Simulation summary

With DFT-PBEsol, we obtain for InPt5Pd2 (space group I4/mmm) a cell volume per atom of 15.3 Å³ per atom.

With DFT-r2SCAN, we obtain for Mn4YBaP4 (space group P4/mmm, no. 123) (at 6 GPa) (remark: doubtful) a cell volume per atom of 15.8 Å³ per atom.

Calculations on Cu2Mo (space group I4/mmm, no. 139) with SG4 yield a cell volume per atom of 12.7 Å³ per atom.

Calculations on CuInBr4 (space group C2/m) (-1.2% biaxial strain in the (100) plane) with PET-MAD-S 1.6+D3(BJ) (machine-learned potential) yield a cell volume per atom of 25.9 Å³ per atom.

Calculations on Cu2RbCsSbP (space group P-3m1, no. 164) with DFT-PBEsol yield a cell volume per atom of 28.3 Å³ per atom.

With MACE-MPA-0 (machine-learned potential), we obtain for NbVCo6 (space group P-6m2) a cell volume per atom of 11.7 Å³ per atom.

With DFT-r2SCAN, we obtain for Ca2Sr2SiGe (space group Imma, no. 74) (+1.5% biaxial strain in the (001) plane) a cell volume per atom of 32.1 Å³ per atom.

With DFT-r2SCAN, we obtain for Al2Au2SeS3 (space group C2, no. 5) a cell volume per atom of 21.8 Å³ per atom.

Calculations on RuO4 (space group C2/c) with r2SCAN+D3(BJ) yield a cell volume per atom of 14.6 Å³ per atom.

With DFT-PBEsol, we obtain for CoPd2IrGe8 (space group C2) (at 9 GPa) a cell volume per atom of 15.2 Å³ per atom.

With DFT-PBEsol, we obtain for Ag2LiRbTe2 (space group P-3m1, no. 164) a cell volume per atom of 26.8 Å³ per atom.

With MS2, we obtain for Cu2BiScSe4 (space group I-42m) a cell volume per atom of 25.7 Å³ per atom.

Calculations on Mo4Ti3Nb2 (space group P-3m1, no. 164) with HISS yield a cell volume per atom of 16.2 Å³ per atom.

With MACE-MPA-0 (machine-learned potential), we obtain for GaCoRuZr (space group F-43m, no. 216) a cell volume per atom of 14.8 Å³ per atom.

With DFT-r2SCAN, we obtain for Li7Au3 (space group C2/m, no. 12) a cell volume per atom of 15.2 Å³ per atom.

Calculations on SnAuPd2 (space group P4/mmm, no. 123) with MACE-MPA-0 (machine-learned potential) yield a cell volume per atom of 17.6 Å³ per atom.

Measurements on unstrained Rh3V (Pm-3m) find a volume of 13.55 Å³/atom (diffraction). Calculations on L12 Rh3V (+1.6% biaxial strain in the (001) plane) with vdW-DF-C09 yield a cell volume per atom of 13.6 Å³ per atom.

With MACE-MPA-0 (machine-learned potential), we obtain for La2Cu2ZnCd (space group P-3m1) a cell volume per atom of 23.3 Å³ per atom.

Calculations on Ag2RaSiSe4 (space group I222, no. 23) with DFT-r2SCAN yield a cell volume per atom of 27.5 Å³ per atom.

As measured, unstrained TaS2 (Fmm2) has a volume of 35.06 Å³/atom (diffraction). Calculations on 3R-tantalum disulfide (-0.5% biaxial strain in the (0001) plane) with r2SCAN+D3(BJ) yield a cell volume per atom of 19.3 Å³ per atom.

In the lab, NbO (Pm-3m) shows a volume of 12.44 Å³/atom (diffraction). With DFT-r2SCAN, we obtain for NbO (niobium monoxide) (space group P-6m2, no. 187) a cell volume per atom of 11.1 Å³ per atom.

With DFT-HSE06, we obtain for GaTiCl6 (space group R-3, no. 148) a cell volume per atom of 22.6 Å³ per atom.

With DFT-PBEsol, we obtain for Pb2La (space group Cmmm, no. 65) a cell volume per atom of 29.7 Å³ per atom.

Measurements on Co3W (P63/mmc) find a volume of 11.69 Å³/atom (diffraction). With EAM (force field), we obtain for Co3W (space group R-3m, no. 166) a cell volume per atom of 12.2 Å³ per atom.

Calculations on PbMgSe2 (space group P4/mmm, no. 123) with BEEF-vdW yield a cell volume per atom of 26.8 Å³ per atom.

With DFT-r2SCAN, we obtain for V6Cr5In (space group Immm) a cell volume per atom of 13.0 Å³ per atom.

With DFT-r2SCAN, we obtain for GaIn3Te2S2 (space group F222, no. 22) (at 6 GPa) (remark: doubtful: the k-mesh, or the interpolation on it, may be too coarse) a cell volume per atom of 24.2 Å³ per atom.

Calculations on Cd2NaCsSb2 (space group P-3m1, no. 164) with DFT-PBEsol yield a cell volume per atom of 31.5 Å³ per atom.

Calculations on Sn3Ag3Cu4 (space group P3m1, no. 156) (-3% biaxial strain in the (0001) plane) with DFT-r2SCAN yield a cell volume per atom of 18.3 Å³ per atom.

Calculations on MoMg2N3 (space group C2/c, no. 15) with PET-OMat-S (machine-learned potential) yield a cell volume per atom of 12.0 Å³ per atom.

As measured, C14H8Se2 (P21/c) at ambient pressure has a volume of 12.07 Å³/atom (298 K, diffraction). With PET-OMAD-S+D3(BJ) (machine-learned potential), we obtain for C14H8Se2 (space group P2_1/c, no. 14) (at 6 GPa) a cell volume per atom of 8.7 Å³ per atom.

With GFN1-xTB (tight binding), we obtain for NbMo3Se7Te (space group P3m1) (-2% biaxial strain in the (0001) plane) a cell volume per atom of 18.6 Å³ per atom.